Calculations on SrGaSiH [P3m1, trigonal] with DFT (PBEsol) (remark: without LO-TO splitting) yield an ω_max(Γ) of 1107 cm^-1. Experimentally, CuGaO2 (rhombohedral delafossite, R-3m) has a highest zone-centre phonon of 729 cm⁻¹ (Raman spectroscopy). With DFT (PBEsol), we obtain for 2H-CuGaO₂ (remark: without LO-TO splitting) an ω_max(Γ) of 758 cm^-1. With r2SCAN meta-GGA, we obtain for Au₂InSn [P6̄m2, hexagonal] (remark: without LO-TO splitting) an ω_max(Γ) of 151 cm^-1. With PET-OMAD-S (machine-learned potential), we obtain for rock-salt ScAs (under an applied pressure of 15 GPa) (remark: without LO-TO splitting) an ω_max(Γ) of 308 cm^-1. Calculations on CaGaGeH [P3m1] with DFT (PBEsol) (remark: without LO-TO splitting) yield an ω_max(Γ) of 1187 cm^-1. Experimentally, MgS (Fm-3m) has a highest zone-centre phonon of 240 cm⁻¹ (infrared spectroscopy). With DFT (PBEsol), we obtain for wurtzite MgS [P63mc] (remark: without LO-TO splitting) an ω_max(Γ) of 339 cm^-1. Calculations on Al₄PAs₃ [I4̄2m, tetragonal] with GFN1-xTB (tight binding) (remark: without LO-TO splitting) yield an ω_max(Γ) of 396 cm^-1. Experiment gives AgGaO2 (R-3m) a highest zone-centre phonon of 674 cm⁻¹ (3-layer polytype, powder, Raman). Calculations on α-AgGaO₂ with DFT (PBEsol) (remark: without LO-TO splitting) yield an ω_max(Γ) of 653 cm^-1. With DFT (PBEsol), we obtain for TaWCu₂ [Fm3̄m, cubic] (remark: without LO-TO splitting) an ω_max(Γ) of 176 cm^-1. Calculations on Ru₃Pt [P6̄m2, hexagonal] with PET-OMAD-S (machine-learned potential) (remark: without LO-TO splitting) yield an ω_max(Γ) of 272 cm^-1. Calculations on cubic Rb₂S (under an applied pressure of 4 GPa) with DFT-LDA (remark: without LO-TO splitting) yield an ω_max(Γ) of 208 cm^-1. In the lab, MoP (P-6m2) at ambient pressure shows a highest zone-centre phonon of 409 cm⁻¹ (single crystal, Raman at room temperature). With PET-OMAD-S (machine-learned potential), we obtain for MoP [P-6m2] (at 6 GPa) (remark: without LO-TO splitting) an ω_max(Γ) of 418 cm^-1. Measurements on BaS (Fm-3m) at ambient pressure find a highest zone-centre phonon of 150 cm⁻¹ (infrared reflection TO mode). With DFT-LDA, we obtain for rock-salt BaS [Fm-3m] (at 0.5 GPa) (remark: without LO-TO splitting) an ω_max(Γ) of 157 cm^-1. With DFT (PBEsol), we obtain for LiPdGa2 [Fm-3m] (remark: without LO-TO splitting) an ω_max(Γ) of 358 cm^-1. With r2SCAN meta-GGA, we obtain for hcp Ag ([11̄00] axis strained uniaxially by +3%) (remark: without LO-TO splitting) an ω_max(Γ) of 166 cm^-1. With DFT-LDA, we obtain for B2 RhAl [Pm-3m] (remark: without LO-TO splitting) an ω_max(Γ) of 294 cm^-1. Calculations on Ti₃HfCN₃ [P4mm, tetragonal] with SevenNet-l3i5 (machine-learned potential) (remark: without LO-TO splitting) yield an ω_max(Γ) of 627 cm^-1. With PET-OMAD-S (machine-learned potential), we obtain for VTa₃N₄ [P6̄m2, hexagonal] (remark: without LO-TO splitting) an ω_max(Γ) of 621 cm^-1. With DFT (PBEsol), we obtain for MgZnO₂ [R3m, rhombohedral] (remark: without LO-TO splitting) an ω_max(Γ) of 542 cm^-1. Calculations on W₅Mo₃ [R32, rhombohedral] with r2SCAN meta-GGA (remark: without LO-TO splitting) yield an ω_max(Γ) of 269 cm^-1. Calculations on ScYGaN₃ [P3m1, trigonal] with DFT (PBEsol) (remark: without LO-TO splitting) yield an ω_max(Γ) of 613 cm^-1. With DFT (PBE), we obtain for α-Zr (remark: without LO-TO splitting) an ω_max(Γ) of 152 cm^-1. Calculations on W3Ni [Pm-3m] with r2SCAN meta-GGA (remark: without LO-TO splitting) yield an ω_max(Γ) of 228 cm^-1. Calculations on ZrMoN [P3m1] with DFT (PBEsol) (remark: without LO-TO splitting) yield an ω_max(Γ) of 560 cm^-1. Calculations on WNbAlC [P6̄m2, hexagonal] with r2SCAN meta-GGA (remark: without LO-TO splitting) yield an ω_max(Γ) of 651 cm^-1. With DFT (PBEsol), we obtain for NaPb [P4/mmm, tetragonal] (remark: without LO-TO splitting) an ω_max(Γ) of 162 cm^-1. Calculations on YGa2 [P6/mmm] with DFT (PBEsol) (remark: without LO-TO splitting) yield an ω_max(Γ) of 275 cm^-1. With r2SCAN meta-GGA, we obtain for HfNbSi₂ [R3̄m, rhombohedral] (remark: without LO-TO splitting) an ω_max(Γ) of 377 cm^-1. Calculations on rock-salt LaP [Fm3̄m, cubic] with DFT-LDA (remark: without LO-TO splitting) yield an ω_max(Γ) of 176 cm^-1. As measured, ZnGeN2 (Pna21) has a highest zone-centre phonon of 785.9 cm⁻¹ (single crystal, polarized micro-Raman). Calculations on ZnGeN2 [R3m] with DFT-LDA (remark: without LO-TO splitting) yield an ω_max(Γ) of 783 cm^-1. Calculations on HgZnSSe [R3m, rhombohedral] with DFT (PBE) (remark: without LO-TO splitting) yield an ω_max(Γ) of 254 cm^-1. Calculations on TiSi₂C₃ [P3m1, trigonal] ((0001)-plane biaxial strain: +1.5%) with DFT (PBEsol) (remark: without LO-TO splitting) yield an ω_max(Γ) of 803 cm^-1.